First-principles data

TiS₃ (titanium trisulfide) [P2₁/m, no. 11]; LDA (VWN) (remark: doubtful: the gap is so narrow that the bands may be crossed or inverted); calculated smallest direct gap 0.121 eV; vs experimental value: band gap 1.07 eV (optical absorption)